Computed values

evGW@r²SCAN run on PbSnSe2 (P21/m, no. 11) finished: calculated Eg^dir = 0.923 eV
DFT-HSE06 run on CaPb2Hf3O9 (Cmmm, no. 65) finished: calculated Eg^dir = 4.282 eV
DFT-HSE06 run on LiCuZnHfS4 (P222, no. 16), uniaxially strained by -2% along [010] finished: calculated Eg^dir = 2.659 eV, hole conductivity effective mass (directional harmonic mean) = 1.384 m_0, strain energy = 0.994 meV per atom, longitudinal stress in uniaxial tension (+) or compression (−) = -0.701 GPa
DFT-HSE06 run on HgTe (P3221), -3.6% uniaxial strain along [0001] finished: calculated Eg^dir = 1.300 eV, median of the energy distribution of optical transitions = 3.645 eV, strain energy = 3.737 meV per atom, longitudinal stress in uniaxial tension (+) or compression (−) = -0.975 GPa; vs measured: unstrained HgTe (F-43m): band gap 0.0 eV (300 K)
GLLB-SC run on MgCdSeTe (R3m, no. 160), +2% equibiaxial strain in (10-10), other strain components zero finished: calculated Eg^dir = 2.004 eV
DFT-HSE06 run on Cs2NaSbO4 (I-4), at 2 GPa finished: calculated Eg^dir = 4.645 eV
revPBE0 run on BaRa2Ga3Si3H3 (R3, no. 146) finished: calculated Eg^dir = 2.207 eV
DFT-HSE06 run on GaAl4As2Sb3 (I-4m2, no. 119), -1% isotropic strain within the (001) plane finished: calculated Eg^dir = 1.676 eV, strain energy = 1.775 meV per atom, average in-plane normal stress (+ tensile, − compressive) = -1.020 GPa
HSE06+D3(BJ) run on SbO2IF8 (P21/c, no. 14), at 2 GPa finished: calculated Eg^dir = 4.972 eV
GLLB-SC run on BaCu2SnS4 (I222, no. 23), at 2 GPa finished: calculated Eg^dir = 2.398 eV; vs measured: BaCu2SnS4 (trigonal, P31) at ambient pressure: band gap 1.96 eV
rev-vdW-DF2 run on SO2 (Aea2, no. 41), uniaxial strain ∥ [010]: +2%, transverse dimensions constant finished: calculated Eg^dir = 3.206 eV
DFT-HSE06 run on InGaS3 (P61, no. 169), -1% isotropic strain within the (0001) plane finished: calculated Eg^dir = 3.282 eV, strain energy = 1.067 meV per atom, average in-plane normal stress (+ tensile, − compressive) = -0.649 GPa; vs measured: unstrained InGaS3 (P61): band gap 2.73 eV (imaging spectroscopic ellipsometry)